First-principles data

Within r2SCAN, BiBeF5 [C2/c, No. 15] is found to have a calculated electronic band gap of 4.94 eV.

C6H7ClN2O2 [P-1, No. 2] was studied in r²SCAN+rVV10 shifted to the HSE06 gap, where its index of refraction at 589 nm for light polarized almost perpendicular to the ac-plane equals 1.50, its refractive index at 589 nm for light polarized at 9° to a equals 1.83 and its n at 589 nm along the indicatrix axis 9° from the crystallographic c axis equals 2.09.

Within r2SCAN, Y2HfN3 [Immm, No. 71] is found to have a real part ε_1 of the complex permittivity for 633 nm light of -1.2 and a dielectric loss factor ε″ at 633 nm wavelength of 0.71.

Within r2SCAN, simmonsite (Na2LiAlF6) is found to have a 3p-projected electron count per Al site in the occupied bands of 0.5, a VBM-referenced center of mass of the occupied Al 3p partial DOS of -2.70 eV, a 2p-projected electron count per F site in the occupied bands of 5.7 and a VBM-referenced center of mass of the occupied F 2p partial DOS of -1.35 eV.

C13H18N4O2S [P-1] was studied in r²SCAN+rVV10, where its mean net atomic charge of C from Bader analysis equals 0.33 e, its mean net atomic charge of H from Bader analysis equals 0.14 e, its mean net atomic charge of O from Bader analysis equals -1.19 e, its mean net atomic charge of N from Bader analysis equals -1.08 e and its mean net atomic charge of S from Bader analysis equals -0.10 e.

KCaScCl6 [P-31c] was studied in r²SCAN with spin–orbit coupling, where its energy separation of the spin-split valence bands equals 0.00 meV, its k-linear spin-splitting coefficient of the valence band equals 0.00 eV Å, its CB spin splitting equals 0.00 meV and its conduction band spin splitting parameter α_c equals 0.00 eV Å.

Within r²SCAN with spin–orbit coupling, Bi2CuInSe5 [Cmc21] is found to have an energy separation of the spin-split valence bands of 0.00 meV, a CB spin splitting of 0.00 meV and a conduction band spin splitting parameter α_c of 0.23 eV Å.

MnMoF6 [R-3, No. 148] was studied in r²SCAN+U, where its electric field gradient (EFG) V_zz at manganese nuclei equals -0.79 ×10²¹ V/m², its asymmetry parameter of the electric field gradient at Mn equals 0.00, its Mn quadrupolar coupling constant C_Q (absolute value) equals 6.32 MHz, its highest nuclear quadrupole resonance frequency of manganese equals 1.90 MHz, its electric field gradient (EFG) V_zz at molybdenum nuclei equals 17.3 ×10²¹ V/m² and its asymmetry parameter of the electric field gradient at Mo equals 0.00.

Within r2SCAN, Ba2HoReO6 [Fm-3m, No. 225] is found to have a net magnetisation without the 4f contribution of 0.00 μB per formula unit.

Ti2Fe2CoIrGa2 [P-4m2, No. 115] was studied in r2SCAN, where its calculated electronic band gap equals 0.00 eV.

C9H6N2O3 [P2_1/c, No. 14] was studied in r²SCAN+rVV10, where its a-axis hole mass m_h,a equals 3.8 mₑ and its hole effective mass along b equals 24 mₑ.

Y2RuZn4 [P4/nmm, No. 129] was studied in r2SCAN, where its shear modulus μ equals 54.1 GPa, its E-modulus equals 137 GPa, its Poisson coefficient equals 0.27, its ρ equals 7.12 g cm⁻³, its hydrostatic bulk modulus equals 98.5 GPa and its A^U equals 0.14.

Sn5PSe4 [I4/mmm, No. 139] was studied in r²SCAN+rVV10, where its mean interband ε″ (800–2500 nm) equals 20.

Within r²SCAN+U, KW3Cl9 [P-31m, No. 162] is found to have an electric field gradient (EFG) V_zz at potassium nuclei of 0.44 ×10²¹ V/m², an asymmetry parameter of the electric field gradient at K of 0.56, a K quadrupolar coupling constant C_Q (absolute value) of 0.648 MHz, a highest nuclear quadrupole resonance frequency of potassium of 0.340 MHz, an electric field gradient (EFG) V_zz at tungsten nuclei of -12.2 ×10²¹ V/m² and an asymmetry parameter of the electric field gradient at W of 0.46.

121Sb Mössbauer spectroscopy of Gd2InSbO7 [Imma, No. 74] was studied in r2SCAN, where its Sb Mössbauer isomer shift with respect to InSb equals 8.05 mm/s, its Sb quadrupole coupling constant equals -5.12 mm/s, its electric field gradient (EFG) V_zz at antimony nuclei equals 11.7 ×10²¹ V/m² and its asymmetry parameter of the electric field gradient at Sb equals 0.37.

SrCu4Si [Cmmm, No. 65] was studied in r2SCAN, where its mean net atomic charge of Sr from Bader analysis equals 1.34 e, its mean net atomic charge of Cu from Bader analysis equals -0.26 e and its mean net atomic charge of Si from Bader analysis equals -0.31 e.

Ge5Si11 [Cm, No. 8] was studied in r2SCAN, where its electronic band gap at the r2SCAN level without SOC equals 0.71 eV.

Within r2SCAN, LaMg4Ni2 [Cmmm] is found to have a mean net atomic charge of La from Bader analysis of 1.40 e, a mean net atomic charge of Mg from Bader analysis of 0.94 e and a mean net atomic charge of Ni from Bader analysis of -2.58 e.

alpha-lithium amidoborane (LiAB) was studied in r²SCAN+rVV10, where its mean atoms-in-molecules (AIM) basin volume for Li equals 3.5 Å³, its mean atoms-in-molecules (AIM) basin volume for B equals 2.9 Å³, its mean atoms-in-molecules (AIM) basin volume for N equals 15.9 Å³ and its mean atoms-in-molecules (AIM) basin volume for H equals 7.2 Å³.

Within r2SCAN, ZrTi2Rh [Immm, No. 71] is found to have an abs. cross section per particle volume (small sphere in water, 400–700 nm) of 15 μm²/μm³ and an abs. cross section per particle volume (small sphere in water, 700–1350 nm) of 3.8 μm²/μm³.

Li2TcI6 [R-3, No. 148] was studied in HSE06, where its calculated direct gap E_g^dir equals 1.82 eV.

When C5H4ClN2O2Rh (P21/c) is measured, the volume is 13.30 Å³/atom (180 K, diffraction). C5H4ClN2O2Rh [P2_1/c, No. 14] was studied in r²SCAN+rVV10, where its average volume per atom equals 12.7 Å³/atom.

Within HSE06, TlDyS2 [R-3m, No. 166] (remark: 4f levels left out) is found to have a calculated electronic band gap of 2.05 eV.

NpOs2Si2 [I4/mmm, No. 139] was studied in r2SCAN, where its real part ε_1 of the complex permittivity for 633 nm light equals 3.8 and its dielectric loss factor ε″ at 633 nm wavelength equals 14.